We ran LDA+U on chromium(VI) oxide (CrO3) (#40) and found that its cell volume per atom is 12.8 Å^3/atom. In experiments on CrO3 (Ama2), the volume is 14.71 Å³/atom (diffraction).
When the (010) facet of In4AlGaAs6 (#8) (18.9 Å film) is calculated with PBE (remark: doubtful: it includes the strain energy of another functional's geometry), the surface energy γ is 0.50 J m-2.
We ran r2SCAN on the point defect Al_Sn in SnSi3C4 (#215) (1 in 8) (remark: doubtful) and found that its net spin magnetization integrated over the cell is 0.996 Bohr magnetons.
We ran PBE on the (11-20) facet of HfGa (#187) (7.8 Å film) and found that its surface energy γ is 1.33 J m-2.
When the point defect Mg_Al in Ag6AlBi (#25) (1 in 4) is calculated with PBEsol (remark: doubtful: it includes the strain energy of another functional's geometry), the substitution energy E_sub is -0.30 eV.
We ran PBE on the point defect Co_Si⁰ (site 1 of 4) in CoNi3Si4 (#6) (32-atom cell, from the pure elements) (remark: doubtful: it includes the strain energy of another functional's geometry) and found that its defect formation energy is 2.35 eV.
We ran revPBE on the point defect Bi_Sb in GaAlSb2 (#115) (1 in 16) and found that its calculated widest band gap in the vicinity of the Fermi level is 0.433 eV and its calculated HOMO-LUMO gap is 0.433 eV.
We ran HSE06 on KYS2 (#166) and found that its calculated lowest direct band-gap energy E_dir is 4.131 eV.
When the point defect V_Ru⁰ (site 7 of 8) in Ru11Rh (#38) (36-atom cell, Ru-rich) is calculated with r2SCAN+D3(BJ)-ATM (remark: doubtful: it includes the strain energy of another functional's geometry), the defect formation energy is 2.93 eV.
We ran LDA on PtAu (P4/mmm) (remark: doubtful: it includes the strain energy of another functional's geometry) and found that its mixing energy relative to Pt and Au in the Fm-3m structure is 95.46 meV per atom.
We ran PBEsol on RuPt2RhNi2 (#5) and found that its calculated Eg is 0.00 eV.
We ran PBE on tetragonal sodium tantalum oxide (remark: doubtful: it includes the strain energy of another functional's geometry) and found that its ΔEf is -2.72 eV atom⁻¹. As measured, NaTaO3 (orthorhombic perovskite, Pnma) has a formation enthalpy of -1378 kJ/mol (powder, 298 K, oxide melt solution calorimetry with thermochemical cycle).
We ran PBEsol on the point defect Cd_Fe in KFeTe2 (#15) (under +3% of biaxial strain in the (010) plane, 1 in 8) (remark: doubtful: it includes the strain energy of another functional's geometry) and found that its substitution energy E_sub is -0.40 eV.
We ran PBEsol on the (10-10) facet of TiMoN2 (#164) (9.8 Å film) and found that its surface energy γ is 2.21 J m-2.
When the (010) facet of CoWP (#62) (5.6 Å film) is calculated with PBE, the average DOS within approximately ±0.2 eV of the Fermi level is 0.921 states/eV per atom.
We ran MACE-MPA-0 (machine-learned potential) on CdSnSi2O7 (#5) and found that its ΔEf is -2.34 eV atom⁻¹.
When a neutral Zn vacancy (site 2 of 3) in MgZn3O4 (P3m1) (32-atom cell) is calculated with vdW-DF-C09 (remark: doubtful: the moment doesn't fit the electron count, so bands are partly filled on this k-mesh), the net spin magnetization integrated over the cell is 1.784 Bohr magnetons and the highest spin moment of any atom is 0.379 Bohr magnetons.
When the (110) facet of bcc indium (10.5 Å film) is calculated with r2SCAN (remark: doubtful), the average DOS within approximately ±0.2 eV of the Fermi level is 0.496 states/eV per atom.
We ran PBEsol on the point defect Ga_Ge (next to 1 Mo, 5 Si and 4 W) in WMoGe2Si2 (#99) (12.5% Ga) and found that its lattice parameter along the a axis is 3.247 angstrom, its c is 8.043 angstrom, its mean distance between the dopant and its 10 nearest neighbours is 2.668 angstrom and its atomic volume change ΔΩ/Ω0 is 0.100 %.
We ran PBEsol on the point defect V_N⁰ (next to 2 Hf and 4 Ti) in HfZrTi2N4 (#47) (32-atom cell) and found that its mean outward relaxation of the nearest neighbours around the defect is 0.110 angstrom and its maximum host-atom displacement is 0.130 angstrom.
We ran revPBE on Ni6In2BiSb (#25) and found that its calculated Eg is 0.00 eV.
When Ge7C (Cm) is calculated with vdW-DF, the average DOS within approximately ±0.4 eV of the Fermi level is 0.112 states/eV per atom.
When the (0001) facet of corundum-type indium(III) oxide (#167) (4.8 Å film) is calculated with LDA, the surface energy γ is 1.50 J m-2.
We ran r2SCAN on FeRhGe (#189) and found that its magnetic moment per atom is 1.00 μB per atom.
We ran PBEsol on Sc3Zn2InO8 (#8) and found that its calculated widest band gap in the vicinity of the Fermi level is 2.311 eV and its calculated HOMO-LUMO gap is 2.311 eV.
When the (010) facet of Mg2HgZnSe4 (#8) (10.5 Å film) is calculated with PBEsol, the average nearest-neighbor distance ⟨dNN⟩ is 2.489 angstrom, the film thickness (nucleus to nucleus) is 8.907 angstrom and the shortest interatomic distance is 2.371 angstrom.
When Mn2IrPt (#12) is calculated with PET-OMat-S (machine-learned potential) (remark: not the ground state), the ΔEf is -0.21 eV atom⁻¹.
When clinocervantite (diantimony tetroxide) is calculated with PBEsol, the cell volume per atom is 12.8 Å^3/atom. In experiments on it, the volume is 12.66 Å³/atom (diffraction).
When WNbS3Te (#156) is calculated with vdW-DF (remark: doubtful), the average DOS within approximately ±0.4 eV of the Fermi level is 0.482 states/eV per atom.
We ran PBE on the (11-20) facet of ScAlCTe (#160) (11.4 Å film) and found that its EA is 3.81 eV.
We ran PBE on Au substituting for Ni in PdNi2 (I4/mmm) (1 in 18) and found that its lattice parameter along the a axis is 2.673 angstrom, its c is 10.71 angstrom, its mean distance between the dopant and its 12 nearest neighbours is 2.668 angstrom and its atomic volume change ΔΩ/Ω0 is 2.170 %.
We ran PBE+D2 on a sheet of CdCl2-type NiCl2 (R-3m) (2 layers) and found that its EA is 5.46 eV.